According to GGA-PBEsol, Se on the S site (Se<sub>S</sub>) in pyrite CuS<sub>2</sub> (1 in 16) has a DOS near E<sub>F</sub> (about ±0.4 eV) of 0.495 states/eV per atom.
According to MACE-MPA-0+D3(BJ) (machine-learned potential), a neutral O vacancy (V<sub>O</sub>) in corundum-type In<sub>2</sub>O<sub>3</sub> [No. 167] (30-atom cell, O-rich) has a formation enthalpy of 4.34 eV.
According to r²SCAN, the (100) facet of LaSi<sub>2</sub>NbO<sub>8</sub> [No. 119] (3.4 Å film) has an electron affinity (EA) of 5.35 eV.
In experiments on bulk B6As (R-3m), the band gap is 3.47 eV (0 K, photoluminescence at 8-294 K). At the HSE level, the (0001) facet of boron subarsenide (B<sub>6</sub>As) (7.9 Å film) shows a calculated VBM–CBM gap of 2.21 eV.